Simulation summary

formula  space group  case  theory  remark  result  experimental value
Sr2MnNi3Ge4  C222  Ag substituting for Ni (5-fold site), 1 in 9  DFT (PBEsol)  doubtful: it relaxed to a cell whose proportions differ from the given one's by over 8%  average DOS within approximately ±0.4 eV of the Fermi level 0.607 states/eV per atom; spin polarisation in the vicinity of the Fermi level 0.42 %; net μ_spin per cell 7.419 μ_B; maximum local spin moment 2.836 μ_B  -
PdRh₃Sr₂Ge₄  P4̄m2, #115  -  r2SCAN meta-GGA  -  lattice parameter a 4.329 Å; c-axis length 10.13 Å  -
In4SnSe8  R3m  -  HSE06 hybrid DFT  -  calculated widest band gap in the vicinity of the Fermi level 0.410 eV; calculated occupied-unoccupied gap 0.410 eV  -
TaCaNO₂  I4/mcm, #140  neutral vacant N site, supercell of 40 atoms  r2SCAN-L  -  calculated widest band gap in the vicinity of the Fermi level 1.398 eV; calculated occupied-unoccupied gap 0.000 eV  undoped TaCaNO2 (alloy, Pnma): band gap 2.6 eV
Zr₅HfN₅(100) surface  C2/m, #12  9.6 Å thick film  r2SCAN meta-GGA  -  surface energy γ 2.88 J/m²  -
Al₁₀CuAgMo₄  Pmmm, #47  -  OFR2  -  average DOS within approximately ±0.4 eV of the Fermi level 0.198 states/eV per atom  -
PtLa  -  (110)-cut slab, ≈13 Å thick, La → Sc substitution at the outermost La sites  DFT (PBEsol)  -  average DOS within approximately ±0.2 eV of the Fermi level 0.575 states/eV per atom  -
Sc₂Y₄O₉  C2/m, #12  neutral vacant Sc site, supercell of 30 atoms  DD-r2SCANH  doubtful  calculated widest band gap in the vicinity of the Fermi level 3.304 eV  -
Ga₄RhLaSiGe  P4mm, #99  -  PET-OMat-S (machine-learned potential)  -  formation energy -0.50 eV per atom  -
SnGeO₃  R3̄, #148  -  DFT (PBEsol)  -  calculated E_gap 2.65 eV  -
LaIrAl  P-62m  (10-10) surface, 12.2 Å film  DFT (PBEsol)  -  average DOS within approximately ±0.2 eV of the Fermi level 0.740 states/eV per atom  -
In₂Cd₄CuNaS₈  Amm2, #38  -  DFT (PBEsol)  -  mean Cu–neighbor distance (4 nearest neighbors) 2.335 Å  -